DFT results

HfS3 (space group Cmcm) (-1% biaxial strain in the (010) plane) was studied in r2SCAN+D3(BJ), where its volume per atom equals 20 A^3/atom.

Within PET-OMat-S (machine-learned potential), Rb2WBr6 (space group Fm-3m) is found to have a volume per atom of 35 A^3/atom. Measurements on Rb2WBr6 (Fm-3m) find a volume of 32.06 Å³/atom (diffraction).

CeNiMg3Al (space group Cmcm) was studied in HSE06 (remark: doubtful: it relaxed to a cell whose proportions differ from the given one's by over 8%), where its volume per atom equals 21 A^3/atom.

Within PBEsol, BMg2N3Zn (space group P63/mmc, No. 194) ((0001)-plane biaxial strain: -1.5%) is found to have a volume per atom of 12 A^3/atom.

Within PBEsol, CoPt3 (space group Cmmm, No. 65) is found to have a volume per atom of 14 A^3/atom. Experiment gives CoPt3 (Pm-3m) a volume of 14.06 Å³/atom (diffraction).

Within PBEsol, FeTa2W (space group P4/mmm, No. 123) (in the ferromagnetic phase) is found to have a volume per atom of 15 A^3/atom.

AgAu2CsSe2 (space group C2/m, No. 12) was studied in HSE06, where its volume per atom equals 35 A^3/atom.

Within r2SCAN, GeHf2Ru (space group P21/m, No. 11) is found to have a volume per atom of 18 A^3/atom.

Within PBEsol, Cu5Hg (space group Cmmm, No. 65) is found to have a volume per atom of 13 A^3/atom.

Mg2HgZn2Te5 (space group I-4m2) was studied in AM05, where its volume per atom equals 33 A^3/atom.

Within PET-OMAD-S (machine-learned potential), Au7Ge (space group Fm-3m, No. 225) is found to have a volume per atom of 17 A^3/atom.

Hf2TaS2Se4 (space group Cm) was studied in rev-vdW-DF2, where its volume per atom equals 23 A^3/atom.

SSb2SeTe (space group C2/m, No. 12) ((100)-plane biaxial strain: -3%) was studied in r2SCAN+D3(BJ), where its volume per atom equals 27 A^3/atom.

Within PET-OMat-S (machine-learned potential), FePdSb2Sr (space group F222, No. 22) is found to have a volume per atom of 24 A^3/atom.

OZr3 (space group R-3c, No. 167) (under uniaxial strain of +2.25% in the [11-20] direction) was studied in HSE06, where its volume per atom equals 18 A^3/atom. Measurements on unstrained OZr3 (R-3c) find a volume of 17.83 Å³/atom (diffraction).

GaSb (space group Fm-3m, No. 225) was studied in WC, where its volume per atom equals 23 A^3/atom.